Computed values

Compound & Symmetry & System & Functional & Remark & Result & lab value \\
\hline
3R-tungsten disulfide & R3m & +2% (10-10) biaxial strain, out-of-plane dimension fixed & SevenNet-l3i5+D3(BJ) (machine-learned potential) & - & strain energy 5.972 meV atom⁻¹; half-trace of the in-plane stress tensor (compression negative) 2.605 GPa & - \\
fluorite-type Ga2Pt & - & - & DFT (PBE) & - & density 10.24 g/cm3; average nearest-neighbor distance ⟨d_NN⟩ 2.602 Å; a 6.009 Å; average distance from the Ga site to its 4 nearest neighbors 2.602 Å & a = 5.91 Å (C1 (fluorite or antifluorite type)) \\
ordered Si0.5Ge0.5 & Fmmm & - & DFT (PBEsol) & - & mean atomic volume 23 Å^3/atom & - \\
W2MoGeSi5 & Cm & +1.5% biaxial strain in the (001) plane, other dimensions held & PET-OMAD-S (machine-learned potential) & - & strain energy 9.281 meV atom⁻¹; half-trace of the in-plane stress tensor (compression negative) 7.036 GPa & - \\
Ni7PdGe4Si4 & Pm & +1.5% isotropic strain within the (001) plane & DFT (PBEsol) & - & near-Fermi-level density of states (DOS, window half-width ≈ 0.4 eV) 0.338 states/eV per atom & - \\
Pd2Ge & P63/mmc & at 6 GPa & PET-OMAD-S (machine-learned potential) & - & mean atomic volume 14 Å^3/atom & - \\
CsCl-type CsBr & Pm-3m & at 4 GPa & HSE06@PBE & - & calculated bandgap energy 5.8 eV & CsBr (CsCl type, Pm-3m) at ambient pressure: band gap = 7.3 eV (mostly low-temperature values) \\
ZrSi4C2Ge3 & R3m & - & rev-vdW-DF2 & - & density 4.515 g/cm3; average nearest-neighbor distance ⟨d_NN⟩ 2.142 Å; a 3.256 Å; c-axis length 53.55 Å; mean first-shell distance at the Zr site 2.350 Å & - \\
AlCo2O4 spinel & - & - & AM05 & - & largest single-site spin moment (m_max) 2.791 Bohr magnetons & - \\
Zn2NCl & P3m1 & -1% biaxial strain in the (0001) plane & DFT-LDA & - & lowest zone-centre optic mode frequency (negative when imaginary) 70.23 cm^-1 & - \\
W4S3Se5 & P3m1 & +0.75% uniaxial strain along [0001] & MACE-MPA-0+D3(BJ) (machine-learned potential) & - & strain energy 0.264 meV atom⁻¹; axial stress under uniaxial loading (tensile positive) 0.564 GPa & - \\
ZrSi6C4Ge3 & R3m & - & DFT (PBE) & - & heat of formation 0.1 eV atom⁻¹ & - \\
CuInO2 & P4mm & at 12 GPa & DFT (PBEsol) & - & near-Fermi-level density of states (DOS, window half-width ≈ 0.2 eV) 0.234 states/eV per atom; Fermi-surface average of v_F 6.663 10⁵ m/s & - \\
SnMgO2 & Imma & -3.6% uniaxial deformation along [010] & PBE+D3(BJ) & doubtful & directionally averaged hole effective mass (harmonic mean) 0.635 m0 & - \\
Cu2NiCo2 & R3m & -1.5% isotropic strain within the (0001) plane & EAM (force field) & - & strain energy 5.478 meV atom⁻¹; half-trace of the in-plane stress tensor (compression negative) -5.360 GPa & - \\
Sn2In5Ag3Au2 & Cm & +2% isotropic strain within the (001) plane & vdW-DF-C09 & - & near-Fermi-level density of states (DOS, window half-width ≈ 0.4 eV) 0.359 states/eV per atom & - \\
InScLi2I6 & Fm-3m & - & PET-OMat-S (machine-learned potential) & - & heat of formation -0.9 eV atom⁻¹ & - \\
Bi2SnSe4 & Fmmm & - & DFT (PBEsol) & - & density 7.150 g/cm3; average nearest-neighbor distance ⟨d_NN⟩ 2.899 Å & - \\
AlInYN3 & P21 & - & optB86b-vdW & doubtful: it includes the strain energy of another functional's geometry & heat of formation -1.1 eV atom⁻¹ & - \\
ordered Sn0.75Ge0.25O2 & Cmmm & +1% uniaxial deformation along [010] & HSE06@PBE & - & calculated minimum direct band gap 2.631 eV & - \\
SnGe & F-43m & at 4 GPa & revPBE+SOC & doubtful & near-Fermi-level density of states (DOS, window half-width ≈ 0.2 eV) 0.018 states/eV per atom & - \\
BiPb2AsO6 & P4/mmm & - & DFT (PBE) & - & mean atomic volume 15 Å^3/atom & - \\
ordered Si0.5Sn0.5 & P3m1 & - & DFT (PBE) & - & mean atomic volume 28 Å^3/atom & - \\
stannite CZTSe & - & -1.5% isotropic strain within the (100) plane & PBE+D3 & - & mean atomic volume 23 Å^3/atom & unstrained Cu2ZnSnSe4 (I-42m): volume = 22.93 Å³/atom (diffraction) \\